Calculations on Ti2SiGe (P-6m2) with DFT-PBEsol yield an average volume per atom of 16.9 Å^3/atom.

With DFT-PBEsol, we obtain for NiSi₂ (nickel disilicide) (P3̄m1, no. 164) an average volume per atom of 12.4 Å^3/atom. In experiments on NiSi2 (Fm-3m), the volume is 13.17 Å³/atom (diffraction).

Calculations on CuSe (cupric selenide) (Pmmn, no. 59) with DFT (LDA) yield an average volume per atom of 17.4 Å^3/atom. Experiment gives CuSe (P63/mmc) a volume of 19.31 Å³/atom (diffraction).

Calculations on Hf₃ZrPt₄Ge₄ (P4̄3m, no. 215) with DFT-PBEsol yield an average volume per atom of 19.1 Å^3/atom.

With PET-OMat-S (machine-learned potential), we obtain for rhombohedral barium metatitanate (R3m, no. 160) an average volume per atom of 13.6 Å^3/atom. As measured, BaTiO3 (R3m) has a volume of 12.84 Å³/atom (diffraction).

Calculations on Li₄SiGeO₆ (Cm, no. 8) with rigid-ion Morse (force field) yield an average volume per atom of 10.5 Å^3/atom.

Calculations on Cd₃ZnTe₃Se (R3m, no. 160) with DFT-PBE yield an average volume per atom of 32.8 Å^3/atom.

With PET-OMat-S (machine-learned potential), we obtain for NaAg₃Li₄Se₄ (P4̄3m, no. 215) an average volume per atom of 21.0 Å^3/atom.